Formula; Symmetry; Case; Theory; Result; experiment
BeCd₂Te₃; P3m1, #156; -; r2SCAN; V/N 31.0 Å³/atom; -
3R beta-CuCNS; R3m, #160; +2% strain applied along the [11-20] axis; MACE-MPA-0 (machine-learned potential); V/N 18.1 Å³/atom; unstrained CuCNS (Pbca): volume = 16.53 Å³/atom (diffraction)
ScCN₂F; Cmcm, #63; -; HSE06; calculated electronic band gap 3.16 eV; -
MnTiNbAu; P4mm, #99; -; r2SCAN; "mass per unit volume 9.865 g cm⁻³; avg. NN distance r_NN 2.745 Å; unit cell dimension a 3.265 Å; unit cell dimension c 6.200 Å; mean Mn-site bond distance (CN = 14) 2.956 Å"; -
Si₆GeCSn₄; C2, #5; (001) plane strained biaxially by +2.4%, remaining dimensions unchanged; PET-MAD-S 1.6 (machine-learned potential); "strain energy E_s 13.14 meV per atom; avg. in-plane stress (+ = tension) 3.678 GPa"; -
Zr₆Al₂P; P-62m, #189; -; rMS-RPBEl; calculated electronic band gap 0.00 eV; -
Mg₂HgZn₂Te₅; R3m, #160; at a pressure of 2 GPa; PBEsol; V/N 30.0 Å³/atom; -
Y2InGaSe; Cm; -; MS1; average DOS within approximately ±0.4 eV of the Fermi level 0.217 states/eV per atom; -